formula; space group; case; theory; remark; result; experimental value
Be6OS5; P31m; +1.6% biaxial strain in the (0001) plane, other dimensions held; r²SCAN; -; "energy relative to the unstrained cell 5.621 meV/atom; mean in-plane stress, positive in tension 4.193 GPa"; -
Ca3F2Sn; Cmcm; +1.6% biaxial strain in the (001) plane; r²SCAN; -; "energy relative to the unstrained cell 2.846 meV/atom; mean in-plane stress, positive in tension 1.223 GPa"; -
C4NbTi3; R-3m; -; GGA-PBEsol; -; phonon-limited resistivity at 300 K 19.3 μΩ cm; -
Pb6S5; C2/m; +2% biaxial strain in the (001) plane; AM05; -; density of states within about 0.4 eV of the Fermi level 0.188 states/eV per atom; -
Fr4ZnAs2; R-3m; on the lattice of Fr4ZnP2; r²SCAN; -; calculated smallest direct gap 1.021 eV; -
AlGaHf2; Fm-3m; -; HSE06; -; volume 18.7 Å³ per atom; -
BiCuOS; P4/nmm; -; evGW@r²SCAN; -; calculated smallest direct gap 1.127 eV; band gap = 1.1 eV (tetragonal ZrCuSiAs type, powder, 300 K, UV-Vis diffuse reflectance)
TaAu; Pmmn; -; r²SCAN; -; "transverse speed of sound in a polycrystal 2.090 km/s; elastic Debye temperature 268.6 K"; -
AlVO4; C2/m; -; HSE06; -; calculated smallest direct gap 3.921 eV; -
NaLiSn2Br6; R3; -; HISS+SOC; without LO-TO splitting; highest zone-center phonon 219 cm⁻¹; -
BaInP; P3m1; -; GGA-PBEsol; -; elastic Debye temperature 218.7 K; -
AgBr4Fr2I2Lu; I4/mmm; -; GGA-PBEsol; -; "hole mass (harmonic mean over directions) 0.518 m_e; highest zone-centre vibration of the computed cell 169.8 cm⁻¹"; -